Calculated properties

crystal  symmetry  case  observed  method  remark  result
chd adsorbed on Ru(0001) precovered with 3.1 Me-amd per nm²  -  1.59 nm² cell, Me-amd: N,N'-dimethylacetamidinate, chd: 1,3-cyclohexadiene  -  RPBE//rev-vdW-DF2  the same calculation in rev-vdW-DF2 missed its lab check on clean surfaces  adsorption energy (negative if bound) 0.20 eV
γ-InSe (R3m) with P on 2% of the Se sites (3.4×10²⁰ cm⁻³)  -  bulk layered crystal, periodic array of neutral dopants, site beside 3 In (in its layer's lower half, along z), at the undoped r2SCAN+rVV10 lattice, site symmetry 3m, no spin-orbit coupling  -  r²SCAN on r²SCAN+rVV10 geometries  not checked against measurements; another form is close in energy, and other methods may prefer it  number of free holes per dopant 1
gas-phase dissociation MoCl(NCMe)2⁻ → Mo(NCMe)2 + Cl⁻  -  NCMe: acetonitrile  -  ωB97M-V//ωB97X-D3(BJ)  not checked against measurements; the ion may have a lower form  dissociation energy at 0 K 2.47 eV
BAs (boron arsenide)  F-43m, #216  Li_i at the 90° As-core Shockley partial, Burgers vector 1/6⟨112⟩, line along ⟨110⟩, glide plane (111), core structure: glide set, with the double-period reconstruction, one defect per 13.5 Å of line  -  HSE06 on r²SCAN geometries  not checked against measurements; an electronic state is unsure  most stable charge state (at the core, Fermi level 46% of the way up the gap) -2 e; most stable charge state (in the bulk, Fermi level 46% of the way up the gap) 1 e
the gas-phase dissociation FeF(CO)3 → FeF(CO)2 + CO  -  -  -  CCSD(T)//ωB97X-D3(BJ)  not checked against measurements; some of this molecule's thresholds have a large triples correction; a ground state's spin is unsure; spin-contaminated  bond dissociation energy at 0 K 0.93 eV
OH-terminated amorphous Ta2O5 (4.7 OH nm⁻²)  -  surface O atom (bonded to 2 Ta, and to Al of the adsorbate; 1.9 Å below the adsorbate-free surface's top heavy atom) beside the adsorbed product of the step O-H* + AlCl3 → O-AlCl2* + HCl, coverage 0.79 per nm²  -  r²SCAN+rVV10  one small patch, and a learned potential made the glass; the surface is metastable, as it has a lower form; the product may have lower forms  shortest bond length O-Ta 2.01 Å; longest bond length O-Ta 2.02 Å; bond length O-Al (to the adsorbate) 1.90 Å
NbSi2 (niobium disilicide)  P6_222, #180  platinum diffusion by exchange with a vacancy, on Nb's site, paired with a vacancy of Nb  -  PBEsol on r²SCAN geometries  not checked against measurements; an upper bound; activation energies built on it missed their lab check  migration barrier (along [001]) 4.97 eV; upper bound on the migration barrier (in all three dimensions) 5.44 eV; top of the highest hop in which the guest moves (above the lowest guest-vacancy pair) 4.04 eV
amorphous oxide of In and Ga in the atomic ratio 1:5  -  O atom (bonded to 3 Ga; 3.84 Å from the defect) at an O vacancy holding one H (charge -1; as H on metal; the missing O was bonded to 1 In and 2 Ga; nearest metals Ga at 1.6 Å, In at 1.7 Å, Ga at 2.2 Å, Ga at 3.3 Å and In at 3.4 Å)  -  r2SCAN  such values missed their lab check; a learned potential made the glass; metals trap two of the electrons, and in HSE06 such forms are almost never as stable as charge +1; includes a lasting rearrangement of the glass  quadrupole coupling C_Q of ¹⁷O 6.54 MHz; field-gradient asymmetry η 0.37
amorphous oxide of In and Zn in the atomic ratio 1:2  -  In atom (bonded to 5 O; 2.65 Å from the defect) at an O vacancy holding two H (charge +2; as one H on metal and a hydroxyl; the missing O was bonded to 2 In and 2 Zn; nearest metals In at 2.1 Å, Zn at 2.1 Å, Zn at 2.4 Å, In at 2.8 Å and Zn at 3.0 Å)  -  r2SCAN  not checked against measurements; a learned potential made the glass; without the cell's charged background, about 0.2 eV higher per unit of positive charge; with the core hole its sign may differ  initial-state In 1s binding-energy shift (relative to its element's mean in the defect-free film) 0.16 eV; initial-state In 1s binding-energy shift (relative to the same atom without the defect) 0.28 eV
InF3(01-12) facet  -  ligand transfer F* + Al(C2H5)3 → C2H5* + AlF(C2H5)2, which hands C2H5 to a top In atom (originally bonded to 6 F), 1.17 nm² cell  -  HSE06-D3(BJ)//r²SCAN+rVV10  r2SCAN+rVV10 missed its lab check on barriers; a lower path may exist; the saddle may be that of another motion  activation barrier (from the adsorbed state) 0.59 eV; transition-state energy (relative to the separated reactants) -1.70 eV; reverse barrier (from the adsorbed products) 0.55 eV
HCl* dissociation step to Cl* + H* on CoAl(110), Al/Co termination, 7.7 Cl per nm² precoverage  -  0.91 nm² cell  -  r²SCAN+rVV10//rev-vdW-DF2  the same calculation in rev-vdW-DF2 missed its lab check on clean surfaces' barriers; any barrier to entering the layer is left out; the saddle is mainly another motion than the bond's breaking; the slab's lower magnetic state isn't used  energy of the transition state relative to the gas-phase reactant 0.13 eV
protolytic elimination of HCl from AlHCl2 + H2 to form AlH2Cl in the gas phase  -  -  -  ωB97M-V//ωB97X-D3(BJ)  -  Eckart tunneling factor at the highest transition state (100 °C) 1; Eckart tunneling factor at the highest transition state (200 °C) 1; Eckart tunneling factor at the highest transition state (300 °C) 1; Eckart tunneling factor at the highest transition state (400 °C) 1
alpha-alumina  R-3c, #167  point defect Rh_i, charge 0, spin 1/2, about C1 symmetry, nucleus: Al with 6 O at 1.85 to 1.97 Å, 3.99 Å from the atom with the most spin  -  DD-PBE0 on HSE06 geometries  the isotropic part lacks core polarization  isotropic ²⁷Al hyperfine coupling a 14.1 MHz; axial ²⁷Al hyperfine coupling b (A∥ = a + 2b) 1.27 MHz
Al2SiO5 with an amorphous structure  -  reaction Al-O + NH3 → Al-NH2 + H-O of one molecule with one Al-O bond, lowest found in a search over such bonds  -  rev-vdW-DF2 on r²SCAN+rVV10 geometries  barely checked against measurements; a learned potential made the glass; probably about 0.2 eV too low, to judge by coupled cluster on molecules; the search is unsure in glasses with a metal; the attacked bond doesn't fully break  transition-state energy (relative to the free gas and the empty glass) -0.28 eV
the reaction Al(CH3)2ClI* → Al(CH3)2Cl* + I* on Al-terminated D023-ZrAl3(110)  -  -  -  optB88-vdW//rev-vdW-DF2  this method puts whole depositions too far uphill  reaction energy (each species adsorbed separately) -0.44 eV
silicon (100)-(2×1) surface whose dimers each carry one NH2 and one H, with NH2 always on the same side of the row  -  etch step (*Si)2(*SiH)Si(NH2) + H2O(g) + H2O(g) → (*Si)2Si(NH2)(OH) + *SiH2 + H2O(g) (H2O breaking the Si-Si dimer bond, with a second H2O as the proton's relay), 1.18 nm² cell  -  HSE06-D3(BJ)//r²SCAN+rVV10 with a ωB97M-V cluster correction  r2SCAN+rVV10 missed its lab check on barriers; the saddle may be that of another motion  activation barrier (from the adsorbed state) 1.66 eV; transition-state energy (relative to the separated reactants) 0.61 eV; reverse barrier (from the adsorbed products) 2.16 eV
interstitial H near the interface of SiO2 on relaxed Si0.25Ge0.75(001)  -  0.4 Å into the Si0.25Ge0.75 from interface 1, bonded to 2 Si at charge +1, bonded to 1 Si at charge -1  -  HSE06  one site in one model; a metastable level; its rebonding leaves an atom further out short of a bond; this method missed its lab check  transition level above valence band of Si0.25Ge0.75 (0/-1) 0.26 eV; transition level below conduction band of Si0.25Ge0.75 (0/-1) 0.57 eV; transition level above valence band of amorphous SiO2 (0/-1) 4.62 eV; transition level below conduction band of amorphous SiO2 (0/-1) 2.86 eV
HfZrO4  Pc  Y on Hf's site next to interstitial H, polar orthorhombic phase, Hf and Zr in alternate (001) planes, charge +1, spin 1/2, about C1 symmetry, nucleus: H with 1 O at 0.97 Å, 1 Hf at 2.42 Å, 1 Zr at 2.42 Å and 1 Y at 2.74 Å, part of the defect, 2.97 Å from the atom with the most spin  -  HSE06  -  isotropic ¹H hyperfine coupling a -0.03 MHz; axial ¹H hyperfine coupling b (A∥ = a + 2b) 2.44 MHz; net spin on the atom (in its Voronoi cell) -0.002 electrons
zinc-blende ZnS  F-43m, #216  point defect Pb_Zn, net spin 1 μB at charge +1 and 0 μB at charge 0  -  DD-r²SCAN  such barriers missed their lab check, and real ones can be far lower  classical capture barrier from the configuration-coordinate curves (hole capture at charge 0) 0.70 eV; Marcus capture barrier (hole capture at charge 0) 0.46 eV
clean monoclinic HfO2(-111) surface  -  one impact of a neutral 25 eV F atom, incident along the normal, on a line that passes 0.80 Å from O 1.2 Å below the top and 1.59 Å from Hf 1.2 Å below the top, slab at 0 K, at the moment of the greatest force on the projectile  -  r²SCAN molecular dynamics  one trajectory, not a mean  force on the projectile 29.2 eV/Å; distance from the projectile to the nearest O atom 1.29 Å; depth of the projectile (below the host's highest atom, negative above it) 0.66 Å; kinetic energy of the projectile 9.74 eV
ZrO2 on Al2O3 (both amorphous)  -  O atom (bonded to 3 Zr at 2.03 to 2.27 Å; 1.7 Å from the defect's centre; 2.6 Å into the amorphous ZrO2 from the interface) at an O vacancy (charge 0; 4.1 Å into the amorphous ZrO2 from the interface) in a stack  -  HSE06  one small model of the interface; includes a wider rearrangement of the stack  intrinsic-atomic-orbital (IAO) charge of O (ground state) -0.79 e
the reaction Ru(C2H5)Cl3* → RuCl3* + C2H5* on Al/Ru-terminated RuAl(110)  -  -  -  optB88-vdW//rev-vdW-DF2  this method puts whole depositions too far uphill  reaction energy (each species adsorbed separately) 0.49 eV
the gas-phase abstraction Ni(tmeda)Cl2 + F → Ni(CH3N(CH2)CH2CH2N(CH3)CH3)Cl2 + HF  -  tmeda: tetramethylethylenediamine  -  PW6B95-D3(BJ)//ωB97X-D3(BJ)  the same calculation in ωB97M-V missed its lab check on transition metals' reaction enthalpies; spin-contaminated  reaction enthalpy at 298 K -223.5 kJ/mol
(101)-oriented alpha-cristobalite SiO2 with 4.9 Q3 Si-OH surface sites per nm²  -  band of the Si-O stretch of OH bonded to Si (mixed with the bend of OH bonded to Si; motion of the slab's own bonds; the higher in wavenumber of 2 such; 2 modes per cell) at the reacting site after the step O-Ru(C5H5)* + H2O + H2O → O-Ru(OH)* + CpH + H2O (earlier: RuCp2 binds at O-H and loses Cp as CpH), 1.6 nm² cell  -  rev-vdW-DF2  not checked against measurements; the product may have lower forms  infrared intensity (per cell, field normal to the surface) 74 km/mol
bare (111) slab of bixbyite-phase Y2O3  -  F atom (in F5Mo; bonded to Mo; F-Mo 1.84 Å; one of 3 alike) of reacted MoF6 (split into F5Mo (on O and Y) and F (on Y)), coverage 0.52 per nm²  -  r²SCAN on r²SCAN+rVV10 geometries  other products may be lower; less sure, as electrons probably drifted into a level that the hole pulls down  Bader charge of F (with the core hole, counting its charge) 0.04 e; adsorbate's gain of Bader electrons with the core hole (which overstates the charge transfer) 0.45
In-Ga-Zn oxide (amorphous, 2:3:1 metal atomic ratio)  -  Ga atom (bonded to 4 O; 3.52 Å from the defect) at an O vacancy (charge +2; the missing O was bonded to 1 In and 2 Ga; nearest metals In at 2.0 Å, Ga at 2.3 Å, Ga at 2.5 Å, Ga at 3.5 Å and Ga at 3.7 Å)  -  r2SCAN  such values missed their lab check; a learned potential made the glass; includes a lasting rearrangement of the glass  quadrupole coupling C_Q of ⁷¹Ga -8.8 MHz; field-gradient asymmetry η 0.67
Si40C44H60 model of a-SiC:H at 42 at% H  -  reaction Si-Si + CH3OH → Si-OCH3 + H-Si of one molecule with one Si-Si bond, at one 2.47 Å bond picked as typical, with the attacked Si bonded to 3 C and 1 Si, and the leaving Si to 3 C and 1 Si at angles of 101°, 110° and 119° to the bond  -  r²SCAN on r²SCAN+rVV10 geometries  not checked against measurements; the glass is a bond-switching model  energy of the molecule beside the bond before it reacts (relative to the free gas and the empty glass) 2.40 eV
IrSi (iridium monosilicide)  Pnma, #62  -  formation enthalpy -127.6 kJ/mol, or -0.6612 eV/atom (powder, high-temperature mixing calorimetry)  RPBE on r²SCAN geometries  -  formation energy -0.66 eV/atom
missing O atom near the interface of amorphous La2O3 with amorphous SiO2  -  0.3 Å into the amorphous SiO2 from interface 1, at a site bonded to 2 La + 1 Si  -  r2SCAN  one site in one model; a metastable level in HSE06; the same calculation in HSE06 missed its lab check  transition level above valence band of amorphous La2O3 (+1/0) 1.60 eV
interstitially incorporated Rh in amorphous ZnSnO3  -  mean over cells' lowest sites  -  HSE06 on r²SCAN geometries  not checked against measurements; a learned potential made the glass; charge or spin leaves the guest in some cells; an electronic state is unsure; a charge between them is left out, as it didn't stay on the guest  transition level above valence band (+3/-1) 2.40 eV
CdMg3Te4  P-43m, #215  point defect Ag_Mg, an ordered alloy  -  r²SCAN+rVV10  this charge state isn't settled  distance from the Ag atom to its nearest neighbour, Te (charge +1) 2.74 Å; displacement of the Ag atom from the lattice site (charge +1) 0.09 Å
wet-etch step in which aqueous H2PO4⁻ breaks the Si-N bond of the SiCN cluster model Si(CH2SiH3)(OH)2-NHSiH3  -  3 further explicit waters, etchant at 1 mol/L, associative path  -  ωB97M-V/SMD//B3LYP-D4  this method missed its lab check  electronic energy of the reactant complex relative to the separated reactants -50.5 kJ/mol; electronic energy of the first transition state relative to the separated reactants (Si-O forms) -2.7 kJ/mol; electronic energy of the intermediate relative to the separated reactants (adduct) -64.5 kJ/mol; electronic energy of the second transition state relative to the separated reactants (Si-N breaks) -59.1 kJ/mol; electronic energy of the product complex relative to the separated reactants -94.4 kJ/mol